Calculated properties

## orthorhombic Ru11Rh (Amm2, No. 38), under biaxial strain of +2.4% in the (010) plane
optB86b-vdW results
D(E) averaged from about 0.4 eV below to about 0.4 eV above E_F: 0.910 states/eV per atom

## orthorhombic CSi3O8 (Cmmm, No. 65)
WC results
reciprocal of the direction-averaged inverse hole effective mass: 1.449 mₑ

## HTT La2NiO4
DFT (PBE) results
formation energy: -2.62 eV per atom

## orthorhombic SnSi3CGe3 (Pmm2, No. 25)
GFN1-xTB (tight binding) results
D(E) averaged from about 0.2 eV below to about 0.2 eV above E_F: 0.113 states/eV per atom

## hexagonal HCdOCl (P63mc, No. 186)
PET-OMat-S (machine-learned potential) results
volume: 16.0 Å³/atom
measured: volume 14.87 Å³/atom (diffraction)

## monoclinic SnSi5Ge6 (C2, No. 5), ε_[010] = +2%, uniaxial
DFT (PBEsol) results
cell length a: 12.54 Å
length of lattice vector b: 5.756 Å
unit cell dimension c: 7.938 Å
calculated density: 4.246 g/cm^3
average nearest-neighbor distance: 2.426 Å
shortest Sn nearest-neighbour distance: 2.596 Å

## InGa3O6 (Cm)
MACE-MPA-0 (machine-learned potential) results
formation energy: -1.87 eV per atom

## tetragonal CaMnSe2 (I41/amd, No. 141)
DFT (PBEsol) results
net magnetization: 0.00 μ_B/atom

## Sn2GeSiO8 (Pm), +3% biaxial strain in the (001) plane, other dimensions held
DFT (PBEsol) results
conduction-band effective mass: 0.19 mₑ

## tetragonal CrAu4 (I4/m, No. 87), constrained to the TiAu4 lattice
DFT (PBEsol) results
net magnetization: 0.75 μ_B/atom

## monoclinic ordered Ge0.25Si0.75O2 (C2, No. 5), under biaxial strain of +2.4% in the (001) plane
r2SCAN meta-GGA results
calculated VBM–CBM gap: 5.48 eV

## cubic AgCuPdSn (F-43m, No. 216)
DFT (PBEsol) results
volume: 15.9 Å³/atom

## SrHfTe6, two-dimensional crystal, isotropic in-plane strain of +2%
BLYP results
remark: doubtful
electron work function: 5.38 eV

## orthorhombic metatelluric acid (P212121, No. 19), under biaxial strain of -2.25% in the (001) plane
r2SCAN+D3(BJ) results
calculated min. direct gap: 2.446 eV

## monoclinic Ag2Cu3NiSn2 (Pm, No. 6), ε_[010] = -3%, uniaxial
DFT (PBE) results
largest Ni–ligand distance in the first coordination shell: 3.231 Å
average strain perpendicular to the loading direction: 1.533 %

## β-sodium disulfide, under biaxial strain of +1.5% in the (11-20) plane
HSE06@PBE results
calculated VBM–CBM gap: 2.26 eV